compound & symmetry & case & experiment & theory & calculated band gap [eV] \\
\hline
Sn2PtS6 & C2/m & - & - & rev-vdW-DF2 & 0.99 \\
Au$_2$Sb$_2$Sn & R$\bar{3}$m, rhombohedral & (10$\bar{1}$1) face, film 10.6 angstroms in thickness & - & HSE06 hybrid DFT & 0.00 \\
VW & P4/nmm, tetragonal & - & - & MS-B86bl & 0.00 \\
Sc2Al4As5Se & C2 & - & - & r2SCAN meta-GGA & 0.00 \\
MgPdY & P$\bar{6}$2m, hexagonal & (10$\bar{1}$0) face, film 6.4 angstroms in thickness & - & r2SCAN meta-GGA & 0.00 \\
ClOTi & Pmmn, orthorhombic & 2D sheet, N = 2 layers & bulk ClOTi (orthorhombic FeOCl type, Pmmn): band gap = 2.0 eV (optical spectroscopy) & rev-vdW-DF2 & 0.00 \\
ordered Ba$_{0.5}$Ca$_{0.5}$Ni$_2$Ge & P$\bar{6}$m2, hexagonal & - & - & HSE06 hybrid DFT & 0.00 \\
Au$_2$CaIn$_2$ & I4/mmm, tetragonal & (100) face, film 4.3 angstroms in thickness & - & HSE06 hybrid DFT & 0.00 \\